First-principles data

Within rigid-ion Morse (force field), orthorhombic Zr2TiSiO8 in Cmmm (-2% uniaxial strain along [100]) is found to have a V/N of 11.0 Å^3/atom.

hawleyite (cadmium monosulfide) was studied in DFT-PBEsol, where its V/N equals 24.6 Å^3/atom. Measurements on it find a volume of 24.81 Å³/atom (diffraction).

Within DFT (LDA), cubic DyY in Pm-3m (remark: not the ground state) is found to have a V/N of 29.2 Å^3/atom.

Within DFT-PBEsol, rhombohedral Ag2Ni3SbO8 in R-3m is found to have a V/N of 11.3 Å^3/atom.

Within DFT-PBE, Sc2AlGaO6 in Cm (-2.4% biaxial strain in the (010) plane) is found to have a V/N of 10.9 Å^3/atom.

orthorhombic GeSc2Se2Te2 in Imm2 was studied in DFT (r2SCAN), where its V/N equals 26.5 Å^3/atom.

Within DFT (r2SCAN), tetragonal K2TiMoO6 in P4/mmm (at 20 GPa) is found to have a V/N of 11.0 Å^3/atom.

orthorhombic Ni2InSb in Pmn21 (+0.75% uniaxial strain along [010]) was studied in PET-OMAD-S (machine-learned potential), where its V/N equals 16.1 Å^3/atom.

Within DFT-PBEsol, orthorhombic CoWP in Pnma (+1% uniaxial strain along [010]) is found to have a V/N of 11.9 Å^3/atom.

tetragonal Ti5SiN8 in I-4 was studied in GFN1-xTB (tight binding), where its V/N equals 10.6 Å^3/atom.

monoclinic ordered Zr0.25Ti0.75O2 in C2/m (at 12 GPa) was studied in DFT-PBE, where its V/N equals 10.6 Å^3/atom.

Within DFT-PBEsol, WC-type molybdenum monophosphide is found to have a V/N of 14.1 Å^3/atom. Experiment gives MoP (P-6m2) a volume of 14.35 Å³/atom (diffraction).

Within PET-OMat-S (machine-learned potential), natrite (disodium carbonate) is found to have a V/N of 12.0 Å^3/atom. As measured, Na2CO3 (C2/m) has a volume of 11.52 Å³/atom (diffraction).

Within DFT-PBE, orthorhombic ordered Sn0.4Ge0.3Si0.3 in Imm2 (-1.5% uniaxial strain along [001]) is found to have a V/N of 27.3 Å^3/atom.

orthorhombic BaSrHf2O6 in Imm2 (at 5 GPa) was studied in vdW-DF-C09, where its V/N equals 13.6 Å^3/atom.

cubic Cs2CuYCl6 in Fm-3m was studied in rev-vdW-DF2, where its V/N equals 28.1 Å^3/atom.

Within DFT-PBE, rock-salt carborundum in Fm-3m (+3% biaxial strain in the (001) plane) is found to have a V/N of 8.6 Å^3/atom. Measurements on unstrained SiC (24-layer polytype, R3m) find a volume of 10.37 Å³/atom (diffraction).

Within DFT-PBE, orthorhombic Mn2AlP2 in Cmmm is found to have a V/N of 15.9 Å^3/atom.

monoclinic titanium orthosilicate (TiSiO4) in P2 (+1.5% uniaxial strain along [001]) was studied in DFT-PBEsol, where its V/N equals 16.1 Å^3/atom.

Within SCAN, indium monoantimonide-I is found to have a V/N of 34.3 Å^3/atom. Measurements on it find a volume of 33.85 Å³/atom (diffraction).

Within DFT-PBEsol, LaNiO3 in Pm-3m is found to have a V/N of 10.8 Å^3/atom. Experiment gives LaNiO3 (R-3c) a volume of 11.30 Å³/atom (diffraction).

Within DFT-PBE, tetragonal lanthanum aluminium oxide (LaAlO3) in I4/mcm (+3% biaxial strain in the (001) plane) is found to have a V/N of 11.6 Å^3/atom. Measurements on unstrained LaAlO3 (Pm-3m) find a volume of 11.08 Å³/atom (diffraction).

Within DFT (LDA), monoclinic YGa2AlN4 in Pm (-0.8% biaxial strain in the (001) plane) is found to have a V/N of 12.2 Å^3/atom.

orthorhombic ZrVW in Imma (-1.5% biaxial strain in the (001) plane) was studied in DFT-PBEsol, where its V/N equals 16.8 Å^3/atom.